Simulation summary

| Crystal | Symmetry | System | measured | Functional | Remark | Calculated E_gap [eV] |
|---|---|---|---|---|---|---|
| stannite Cu2HgSnS4 | - | +1.5% biaxial strain in the (001) plane, other dimensions held | unstrained Cu2HgSnS4 (I-42m): band gap 0.83 eV (powder, UV/Vis/NIR diffuse reflectance) | HSE06 | - | 0.74 |
| AuAlS2 | C2/c | -0.75% biaxial strain in the (001) plane | - | evGW0@PBEsol | - | 1.30 |
| Hf2ZrRh | P4/mmm, tetragonal | +1.6% uniaxial strain along [110] | - | r2SCAN | - | 0.00 |
| ordered Sc0.5Ga0.5N | P2/m, monoclinic | - | - | RS-DDH | - | 2.28 |
| TiP-type ZrAs | - | - | band gap 0 eV (metallic, no gap) | SCAN+rVV10 | - | 0.00 |
| IrPtO4 | Cmmm | - | - | r²SCAN-L | doubtful: the cells may be in different spin or electronic states, so their differences needn't come from the stated change | 0.00 |
| W3Ta | Pmm2, orthorhombic | - | - | HSE06 | - | 0.00 |
| β-BeO | - | +3% biaxial strain in the (110) plane | unstrained BeO (wurtzite, P63mc): band gap 10.6 eV | HSE06 | - | 8.56 |
| YSc2AlN4 | R-3m, rhombohedral | +0.8% biaxial strain in the (10-10) plane | - | r²SCAN+D3(BJ)-ATM | - | 0.57 |
| Ba2Ta2O7 | C2/m, monoclinic | - | - | mTASK | - | 5.80 |
| CdSnSe2 | P4/mmm, tetragonal | - | - | PBEsol | - | 0.00 |
| LaIrH6 | R-3m, rhombohedral | +1.2% biaxial strain in the (11-20) plane | - | HSE06 | - | 3.44 |
| CuAgCdSnS2Te2 | C2, monoclinic | - | - | HISS | - | 0.97 |
| RbScO2 | I-42d, tetragonal | at 3 GPa | - | HSE06 | - | 5.33 |
| Sn3Si7 | I-4m2 | +3% uniaxial strain along [110] | - | vdW-DF3-opt2 | - | 0.00 |
| NbAl5 | Amm2, orthorhombic | - | - | HSE03 | - | 0.00 |
| HfAsP | P4/nmm, tetragonal | - | - | HSE06 | - | 0.00 |
| RbBeP | P-6m2 | - | - | HSE06 | - | 1.69 |
| In3GaTe2SeS | Cm, monoclinic | - | - | HSEsol | - | 1.11 |
| Au2SiS3 | Cc | - | - | evGW@r²SCAN | - | 2.52 |
| rhombohedral Al4C3 | - | +1.8% shear strain between [0001] and [11-20] | unstrained Al4C3 (R-3m): band gap 3.0 eV (approximate value) | PBEsol | - | 1.22 |
| BaSn2 | Imma, orthorhombic | - | - | LDA | - | 0.00 |
| ZnHg2Te3 | I-4m2, tetragonal | - | - | r²SCAN+D3(BJ) | - | 0.17 |
| ordered Ga0.75Al0.25Sb | P-43m, cubic | - | - | HSE06 | - | 1.00 |
| Sn2HfGeN4 | Cm, monoclinic | - | - | r2SCAN | - | 1.49 |
| AgAlO2 | P63/mmc | - | AgAlO2 (Pna21): optical gap 2.8 eV (give or take 0.1, at an unstated temperature, by diffuse reflectance, on a powder) | B3PW91 | - | 3.20 |
| BeAuVO4 | I-4 | on the lattice of BeAgVO4 | - | r²SCAN-L | - | 1.16 |
| CdHg2S3 | Imm2, orthorhombic | - | - | HISS | - | 1.33 |
| ScIrSi3 | I4mm, tetragonal | on the lattice of YIrSi3 | - | OFR2 | - | 0.00 |
| RbLaS2 | R-3m, rhombohedral | - | RbLaS2 (R-3m): band gap 3.84 eV (doped, band edge in photoluminescence excitation) | HSE06 | - | 3.49 |
| Mo3WS4Se4 | P1, triclinic | - | - | DD-PBE0 | - | 1.26 |
| Bi2Sb4O8S | P-1, triclinic | - | - | HSE06 | - | 3.01 |